Simulation summary

At the PBEsol level, a Br-for-O substitution (Br_O) in delafossite copper indium oxide (R-3m) (1 in 14) shows a substitution energy of 3.51 eV.
At the r²SCAN level, orthorhombic HfMoSi (Pnma) shows a density of states within about 0.4 eV of the Fermi level of 0.410 states/eV per atom.
At the HSEsol level, the (110) surface of Mg2ScZn (P4mm) (17.8 Å film) shows a density of states within about 0.2 eV of the Fermi level of 0.443 states/eV per atom.
According to vdW-DF-cx, a neutral Ir self-interstitial (Irᵢ) in tetragonal Ba₄Sr₅Ir (I4/mmm) (30-atom cell, from the pure elements) (remark: doubtful: it includes the strain energy of another functional's geometry) has a formation energy of -0.06 eV.
According to r²SCAN, the neutral Nb vacancy (V_Nb) in tetragonal Sr₂NbO₄ (I4/mmm) (35-atom cell, from the pure elements) has a formation energy of 0.65 eV.
At the r2SCANh level, SbSBr (Pnma) shows a calculated widest gap near the Fermi level of 2.455 eV and a calculated gap between filled and empty levels of 2.455 eV. In experiments on SbSBr (Pnma), the band gap is 2.2 eV.
At the r²SCAN level, Cd substituting for In (site 3 of 3) in InAlPSb (Pmm2) (1 in 6) (remark: doubtful) shows a net spin moment of the cell of 0.320 μB and a largest spin moment on one atom of 0.058 μB.
At the HSE06 level, orthorhombic In₃Al₂N₂P₃(100) surface (Imm2) (7.5 Å film) shows a surface energy of 0.77 J/m2.